Q: What does GGA-PBEsol give for a sheet of Bi2Se3?
A: The calculated minimum direct band gap is 1.232 eV.

Q: What does RPBE give for SrAl2HfO6 [P4/mmm, No. 123]?
A: The calculated minimum direct band gap is 2.845 eV.

Q: What does LDA give for alpha-Bi2SeO5 [Aem2, No. 39]?
A: The calculated minimum direct band gap is 2.785 eV.

Task: estimate the GW (G₀W₀@LDA) result for aluminium nitride.
Answer: calculated minimum direct band gap 5.694 eV
Measurements on it find a band gap of 6.28 eV.

Q: What does LDA give for Na4AgCl5 [Immm] (-1.5% uniaxial strain along [010], other dimensions held)?
A: The calculated minimum direct band gap is 2.776 eV.

Q: What does AM05 give for ordered Ge1.5Si1.5N4 [R3, No. 146] (shear strain of +3% between the [0001] and [11-20] directions)?
A: The calculated minimum direct band gap is 3.132 eV.

Task: estimate the r²SCAN0 result for scandium orthotantalate [Cmmm, No. 65].
Answer: calculated minimum direct band gap 5.159 eV

Q: What does HSE06@PBE give for CdSSe4 [Pmn21, No. 31] (-0.8% strain applied along the [100] axis)?
A: The calculated minimum direct band gap is 1.313 eV.

Q: What does optB86b-vdW give for ordered AlP0.5As0.5 [P-4m2, No. 115] ((001) biaxial strain, ε = -1.2%)?
A: The calculated minimum direct band gap is 1.498 eV.

Task: estimate the HSEsol result for mercury(II) sulfide [P63mc, No. 186].
Answer: calculated minimum direct band gap 0.343 eV
Experiment gives HgS (P3121) a band gap of 2.0 eV (red form).

Task: estimate the GW (G₀W₀@PBE) result for ScCu2InO4 [P2/m, No. 10].
Answer: calculated minimum direct band gap 2.406 eV

Q: What does HSE06@PBE give for Cs2SiCl2F4 [I4/mmm] (+1% biaxial strain in the (110) plane)?
A: The calculated minimum direct band gap is 6.959 eV.

Task: estimate the GW (G₀W₀@PBE) result for AlB2N3 [P63/mcm, No. 193].
Answer: calculated minimum direct band gap 4.487 eV

Q: What does HSE06@PBE give for CdHg2Te3 [C2, No. 5]?
A: The calculated minimum direct band gap is 0.980 eV.

Task: estimate the r²SCAN0 result for lead metaantimonate [P-31m, No. 162] ((11-20) biaxial strain, ε = +1.5%).
Answer: calculated minimum direct band gap 4.719 eV

Q: What does HSE06@PBE give for elemental tin [Fd-3m, No. 227] (at p = 8 GPa) (remark: doubtful: the step to a band edge, which was taken from another method's bands, may not hold here)?
A: The calculated minimum direct band gap is 0.836 eV.
Experimentally, Sn (Fd-3m) at ambient pressure has a band gap of 0 eV (at an unstated temperature).

Task: estimate the r²SCAN+D3(BJ) result for LaScAl2O6 [P21/c].
Answer: calculated minimum direct band gap 4.194 eV

Q: What does GGA-PBEsol give for CuPt-type In0.5Ga0.5P ((0001) in-plane biaxial strain of +3%, no out-of-plane cell relaxation)?
A: The calculated minimum direct band gap is 0.430 eV.
Experiment gives unstrained In0.5Ga0.5P (R3m) a band gap of 1.8 eV (spontaneously ordered sample, approximate value).

Task: estimate the HSE06@PBE result for digallium trisulfide [Imm2, No. 44] (at p = 4 GPa).
Answer: calculated minimum direct band gap 2.721 eV
As measured, Ga2S3 (Cc) at ambient pressure has a band gap of 3.2 eV.

Q: What does GGA-PBEsol give for YScGa2O6 [P-3m1, No. 164] ((10-10) biaxial strain, ε = -3%)?
A: The calculated minimum direct band gap is 3.247 eV.

Q: What does HSE06@PBE give for SiO2 [P6422] (+1.5% uniaxial strain along [1-100], other dimensions held)?
A: The calculated minimum direct band gap is 7.594 eV.
Measurements on unstrained SiO2 (P42/mnm) find an optical gap of 8.75 eV (single crystal, 290 K, optical absorption threshold).

Q: What does B3PW91 give for arsenous iodide [R-3, No. 148] (at p = 1 GPa)?
A: The calculated minimum direct band gap is 3.137 eV.

Q: What does HSE06@PBE give for MgSiO3 [C2/m] (+2.25% uniaxial strain along [010], other dimensions held)?
A: The calculated minimum direct band gap is 6.268 eV.
When unstrained MgSiO3 (enstatite, Pbca) is measured, the band gap is 8.8 eV (300 K, normal-incidence specular reflectance).

Task: estimate the PBE0 result for Ba4Zr3SnO12 [P4/mmm, No. 123].
Answer: calculated minimum direct band gap 5.413 eV